| crystal | space group | system | functional | cell volume per atom [Å^3/atom] | experiment |
|---|---|---|---|---|---|
| trigonal Fe2Pt7 | No. 162 | - | MACE-MPA-0 (machine-learned potential) | 15.0 | - |
| cubic ordered Zn0.75Cd0.25IrRhAl | No. 215 | - | SOGGA | 13.5 | - |
| tetragonal LiCuHgSnTe4 | No. 82 | - | SevenNet-0 (machine-learned potential) | 32.3 | - |
| tetragonal Nb8Cr | No. 139 | - | GFN1-xTB (tight binding) | 18.0 | - |
| monoclinic Nb3PtO8 | No. 8 | - | SevenNet-0 (machine-learned potential) | 14.1 | - |
| Ni2SnBi | P3m1 | - | SevenNet-l3i5 (machine-learned potential) | 18.6 | - |
| LaScSb | I4/mmm | - | r²SCAN | 28.9 | - |
| monoclinic silicon monotelluride (SiTe) | No. 5 | uniaxially strained by +0.5% along [100] | rVV10 | 31.3 | - |
| tetragonal Sc3Cu2Cd | No. 123 | - | LDA | 17.4 | - |
| monoclinic CaMgAg2Au3 | No. 5 | - | GGA-PBEsol | 19.0 | - |
| BaSm2Se3 | P-3m1 | - | r²SCAN | 30.9 | - |
| orthorhombic LaY2O4 | No. 63 | - | HSE | 14.7 | - |
| rhombohedral Fe5Co2Pt | No. 160 | ε_biax = +1.5% in the (0001) plane | r²SCAN | 12.4 | - |
| trigonal Au5Cu4Ge2Sb | No. 156 | - | GGA-PBEsol | 16.4 | - |
| monoclinic Cr2Ta2C3 | No. 12 | - | r2SCAN+rVV10 | 10.7 | - |
| rhombohedral ScGe3O6H3 | No. 160 | 1.5 GPa | GGA-PBEsol | 12.7 | - |
| monoclinic ordered Mg0.5Zn0.25Hg0.25S0.25Se0.75 | No. 6 | - | PET-OMAD-S+D3(BJ) (machine-learned potential) | 24.1 | - |
| orthorhombic Ru6Al5Ge | No. 65 | - | GGA-PBEsol | 13.2 | - |
| cubic Ta3VMn4Co8 | No. 221 | ε_biax = +1% in the (111) plane | GGA-PBEsol | 12.5 | - |
| tetragonal Gd2MoO6 | No. 121 | 8 GPa | PET-OMat-S (machine-learned potential) | 14.1 | - |
| rhombohedral Ba4O3 | No. 166 | 2 GPa | GGA-PBEsol | 24.1 | - |
| tetragonal carbon bisulfide (CS2) | No. 136 | - | r2SCAN+rVV10 | 26.3 | - |
| tetragonal Ce2ZnNiN | No. 123 | - | HSE | 17.9 | - |
| trigonal lanthanum titanium trioxide (LaTiO3) | No. 156 | - | GGA-PBEsol | 12.8 | LaTiO3 (Pm-3m): volume = 12.05 Å³/atom (diffraction) |
| trigonal Ni2Cu4Al9 | No. 164 | 15 GPa | EAM (force field) | 13.8 | - |
| monoclinic ordered Sn0.3Si0.7 | No. 8 | - | PET-OMat-S (machine-learned potential) | 24.5 | - |
| Mo3Se4Te2 | P3m1 | - | HSE06+D3 | 22.3 | - |
| trigonal Ti6Al2O | No. 164 | 9 GPa | LAK | 14.6 | - |
| tetragonal Ca2Au5Al2 | No. 123 | - | r²SCAN | 20.3 | - |
| rhombohedral ScTi2FeO6 | No. 146 | - | r²SCAN | 10.7 | - |
| NaRuBiSbO6 | R3 | +1.2% biaxial strain in the (0001) plane | r²SCAN | 13.3 | - |
| orthorhombic Bi2GeO5 | No. 36 | - | MACE-MPA-0 (machine-learned potential) | 15.2 | volume = 14.46 Å³/atom (diffraction) |